Computed values

Q: What does MACE-MPA-0+D3(BJ) (machine-learned potential) give for Ga7AlTeSe7 (space group P3m1, no. 156) (remark: without LO-TO splitting)?
A: The top zone-centre optical mode is 389 cm^-1.

Q: What does PET-OMat-S (machine-learned potential) give for Au2CdGeS4 (space group Pmn2_1, no. 31) (biaxially strained by -0.8% in the (100) plane)?
A: The E_strain is 0.309 meV atom⁻¹ and the average in-plane normal stress (+ tensile, − compressive) is -0.226 GPa.

Q: What does PBEsol give for CsSrH3 (space group Pm-3m, no. 221)?
A: The effective mass of electrons is 0.44 m0.

Q: What does r²SCAN+D3(BJ) give for C7H9NO2S (space group P1, no. 1)?
A: The lattice parameter along the a axis is 5.007 angstrom, the unit-cell parameter b is 8.175 angstrom, the length of lattice vector c is 9.680 angstrom, the crystal density is 1.506 g cm⁻³ and the mean nearest-neighbour (NN) spacing is 1.160 angstrom.
Experimentally, C7H9NO2S (P1) has a = 5.156, b = 8.325, c = 9.858 Å (single crystal, 295 K, single-crystal X-ray diffraction, on the paper's own axes).

Task: estimate the r²SCAN+D3(BJ) result for Ti2Pt3S4Se6 (space group P3m1, no. 156).
Answer: atomic volume 21 A^3/atom

Q: What does PBEsol give for TiTa7 (space group P4/mmm, no. 123)?
A: The atomic volume is 18 A^3/atom.

Task: estimate the mBJ result for Sn3GeTe4 (space group P2/c, no. 13) (+1.5% strain applied along the [001] axis).
Answer: photon energy at which the absorption coefficient reaches 10 μm⁻¹ 0.884 eV, reflectivity at 589 nm 69.50 %, n(589 nm) 3.560, Im(ñ) at 589 nm 5.088, n(193 nm) 1.377 and Im(ñ) at 193 nm 1.728

Task: estimate the PBEsol result for Lu2TaNbO8 (space group P2, no. 3) (at the lattice parameters of Gd2TaNbO8).
Answer: median optical transition energy 7.875 eV

Q: What does HSE06 give for Ni2GeO4 (space group Fd-3m, no. 227)?
A: The calculated VBM–CBM gap is 3.9 eV.

Task: estimate the PBEsol result for Tl2FeSe2 (space group Ibam) (remark: not the ground state; doubtful: it relaxed to a cell whose proportions differ from the given one's by over 8%; without LO-TO splitting).
Answer: top zone-centre optical mode 254 cm^-1

Q: What does r2SCAN give for MgGeO3 (space group R3, no. 146) (biaxially strained by -2.4% in the (0001) plane) (remark: doubtful)?
A: The hole effective mass m_h* harmonically averaged over directions is 2.151 m0.

Q: What does PET-MAD-S 1.6+D3(BJ) (machine-learned potential) give for CsLiZrF6 (space group P312, no. 149)?
A: The atomic volume is 18 A^3/atom.

Task: estimate the HSE06 result for Ti2Co3Zn (space group R-3m, no. 166).
Answer: calculated VBM–CBM gap 0.0 eV

Task: estimate the vdW-DF result for Mn4Ru8SbAs3 (space group Pm-3m) (-2.25% uniaxial strain along [001]).
Answer: average DOS within approximately ±0.4 eV of the Fermi level 0.600 states/eV per atom, spin polarisation in the vicinity of the Fermi level 76.91 % and highest spin moment of any atom 3.355 μB

Q: What does HSE06 give for Al6NP4As (space group P3m1, no. 156) (under 2 GPa)?
A: The calculated smallest valence-to-conduction band gap at the same k-point is 1.071 eV and the median optical transition energy is 6.051 eV.

Task: estimate the HSE06+D3 result for HgBrI (space group Cmc2_1, no. 36) (under 1 GPa).
Answer: lattice parameter along the a axis 4.515 angstrom, unit-cell parameter b 7.248 angstrom, length of lattice vector c 12.89 angstrom, crystal density 6.416 g cm⁻³, mean nearest-neighbour (NN) spacing 2.535 angstrom and minimum distance from I to its nearest neighbors 2.633 angstrom

Q: What does M05 give for TlInCl6 (space group C2, no. 5) ((001) biaxial strain, ε_∥ = -3.6%, ε_⊥ = 0)?
A: The calculated smallest valence-to-conduction band gap at the same k-point is 5.086 eV.

Task: estimate the HSE06 result for Pb5CdSeTe5 (space group P3m1, no. 156) (biaxially strained by -2.4% in the (0001) plane).
Answer: (0001) out-of-plane strain 2.240 %

Task: estimate the SOGGA11 result for C8H14O4 (space group P1) (at 2 GPa) (remark: doubtful).
Answer: effective mass of electrons 9.25 m0

Q: What does r2SCAN give for MgIn2SeSTe2 (space group P1, no. 1) (P1 ordering, 67% unlike pairs)?
A: The atomic volume is 32 A^3/atom.

Q: What does r²SCAN+D3(BJ) give for CdB2C8N8 (space group P-3m1)?
A: The atomic volume is 16 A^3/atom.

Task: estimate the PBEsol result for FeCo4Pt6Cu (space group Pmm2, no. 25).
Answer: average DOS within approximately ±0.4 eV of the Fermi level 1.057 states/eV per atom, spin polarisation in the vicinity of the Fermi level -49.62 % and highest spin moment of any atom 2.941 μB

Task: estimate the PBEsol result for chalcopyrite CdSnP2 (space group I-42d) (+2% biaxial strain in the (100) plane, other dimensions held).
Answer: E_strain 8.054 meV atom⁻¹ and average in-plane normal stress (+ tensile, − compressive) 2.606 GPa

Q: What does r2SCAN give for CoPtSe4 (space group P1, no. 1)?
A: The average DOS within approximately ±0.4 eV of the Fermi level is 0.354 states/eV per atom.

Task: estimate the LDA result for Sn2PSe2 (space group R-3m, no. 166).
Answer: average DOS within approximately ±0.2 eV of the Fermi level 0.258 states/eV per atom

Q: What does PBEsol give for Mg2La3In (space group Cmmm, no. 65)?
A: The average DOS within approximately ±0.2 eV of the Fermi level is 1.052 states/eV per atom.

Q: What does r2SCAN give for MnRhGa (space group Pnma, no. 62) (remark: not the ground state; doubtful: it includes the strain energy of another functional's geometry)?
A: The ΔE_f is -0.5 eV atom⁻¹.

Task: estimate the PET-OMat-S (machine-learned potential) result for Cs3TaSeTe3 (space group R3m).
Answer: elastic stiffness constant C11 13.04 GPa, elastic stiffness constant C12 6.83 GPa, elastic stiffness constant C13 7.33 GPa, elastic stiffness constant C33 17.05 GPa and elastic stiffness constant C44 4.48 GPa

Q: What does SCAN+rVV10 give for HfW4Se5Te5 (space group P3m1)?
A: The average DOS within approximately ±0.4 eV of the Fermi level is 0.469 states/eV per atom.

Task: estimate the r2SCAN result for IrSn (space group R-3m).
Answer: average DOS within approximately ±0.2 eV of the Fermi level 0.544 states/eV per atom, average band velocity magnitude at E_F 5.704 10⁵ m/s, arithmetic mean of the Voigt and Reuss shear moduli 43.47 GPa, modulus of elasticity (Hill average) 120.3 GPa, total energy with respect to the P63/mmc structure 369.7 meV atom⁻¹ and Poisson's ratio (Voigt–Reuss–Hill average) 0.384

Q: What does r²SCAN+D3(BJ) give for Nb2ReTe6 (space group C2/m)?
A: The atomic volume is 26 A^3/atom.

Q: What does PET-OMat-S (machine-learned potential) give for Sn7S2Se2Te3 (space group C2/m, no. 12)?
A: The K_0 is 40 GPa.